Computed values

Within rVV10, triclinic C6H10INO2 (space group P-1) (remark: doubtful: the cell isn't fully relaxed) is found to have a hole effective mass (harmonic mean over directions) of 3.069 m_e.
Within DFT (r2SCAN), rhombohedral RbReF6 (space group R-3) (on the lattice of CsReF6) (remark: doubtful: the average over energy may be far from the value at the Fermi level itself, and can even change the other way) is found to have a D(E) averaged from about 0.2 eV below to about 0.2 eV above EF of 0.774 states/eV per atom.
Within DFT-PBEsol, trigonal WTeO6 (space group P-3) is found to have a volume per atom of 12.3 Å³ per atom.
trigonal ordered PtS1.5Te0.5 (space group P3m1) was studied in r2SCAN+D3(BJ), where its D(E) averaged from about 0.2 eV below to about 0.2 eV above EF equals 0.130 states/eV per atom, its Hill shear modulus equals 32.10 GPa, its aggregate Young's modulus Y (VRH) equals 78.50 GPa, its elastic constant C11 equals 185.0 GPa, its elastic constant C12 equals 54.50 GPa and its elastic constant C13 equals 29.19 GPa.
Within MACE-MPA-0 (machine-learned potential), tetragonal Nb7Ge (space group I4/mmm) is found to have a B0 of 181 GPa.
Within DFT (r2SCAN), Bi2Ge3O9 (space group P63/m) (+0.5% biaxial strain in the (0001) plane) is found to have a volume per atom of 15.1 Å³ per atom. Measurements on unstrained Bi2Ge3O9 (P63/m) find a volume of 14.86 Å³/atom (diffraction).
Within DFT-PBEsol, Co2AgAl3 (space group P3m1) is found to have a crystal density of 6.040 g/cm³, an average distance from each atom to its closest neighbor of 2.576 Å, a lattice parameter a of 2.735 Å, a lattice constant c of 13.01 Å and an Ag-site bond length averaged over the 12 nearest neighbours of 2.752 Å.
V2CrMo (space group P4/mmm) was studied in hybrid DFT (HSE06), where its D(E) averaged from about 0.2 eV below to about 0.2 eV above EF equals 0.677 states/eV per atom and its mean magnitude of the group velocity on the Fermi surface equals 6.194 10⁵ m/s.
Within DFT (r2SCAN), cubic CaO (space group Pm-3m) is found to have a hole effective mass (harmonic mean over directions) of 0.741 m_e.
Within TM, hexagonal WTi2Se6 (space group P-6m2) (remark: doubtful: it includes the strain energy of another functional's geometry) is found to have a formation energy per atom of -0.88 eV atom⁻¹.
monoclinic Ge6Se5Te (space group C2/m) (at 2 GPa) was studied in hybrid DFT (HSE06), where its calculated direct gap Eg,dir equals 0.193 eV.
rhombohedral TaSeS (space group R3m) (R3m order with 30% unlike pairs) was studied in r2SCAN+D3(BJ), where its lattice parameter a equals 3.383 Å, its lattice constant c equals 75.09 Å, its crystal density equals 7.816 g/cm³ and its average distance from each atom to its closest neighbor equals 2.530 Å.
orthorhombic CH3Cl (space group Cmc2_1) (at 6 GPa) was studied in HSE06+D3, where its calculated direct gap Eg,dir equals 7.607 eV.
Within MACE-MPA-0 (machine-learned potential), tetragonal BaVNiP2 (space group I-4m2) (-1% biaxial strain in the (001) plane) is found to have a volume per atom of 19.4 Å³ per atom.
Within r2SCAN+D3(BJ), orthorhombic C12H14Ru (space group P2_12_12_1) (remark: without LO-TO splitting) is found to have a highest Γ-point phonon frequency of 3198 cm⁻¹.
tetragonal Nb2AlW12 (space group I4/m) was studied in DFT (r2SCAN), where its lattice parameter a equals 7.119 Å, its lattice constant c equals 9.500 Å, its crystal density equals 16.68 g/cm³, its average distance from each atom to its closest neighbor equals 2.730 Å, its distance from niobium to the closest atom in its first coordination shell equals 2.763 Å and its longest Nb bond length in the first coordination shell equals 3.235 Å.